DFT results

[AM05] defect chalcopyrite mercury selenogallate: average volume per atom = 26 Å³/atom
[r²SCAN-L] SrGe2 (P-3m1): average volume per atom = 25 Å³/atom; vs measured: volume = 25.11 Å³/atom (diffraction)
[PBE+D3] L12 CoPt₃: net magnetic moment μ = 0.7 Bohr magnetons per atom; vs measured: saturation moment per atom = 0.7 μB
[DFT-r2SCAN] chalcopyrite CdGeAs2 (I-42d): calculated E_gap = 0.1 eV; vs measured: band gap = 0.57 eV
[optB88-vdW] half-Heusler zirconium nickel stannide: C33 = 233 GPa, C44 = 65.8 GPa, C66 = 65.8 GPa
[HSEsol] Tm2S3 (Ia-3): cell length a = 12.382 Å; vs measured: a = 12.489 Å (diffraction)
[HSE06+D3] L10 platinum manganese: cell length a = 2.833 Å, unit cell dimension c = 3.607 Å; vs measured: a = 2.827, c = 3.669 Å (diffraction)
[r²SCANh] zinc-blende ZnS: high-frequency dielectric constant = 5.19; vs measured: electronic permittivity = 5.35 (zincblende)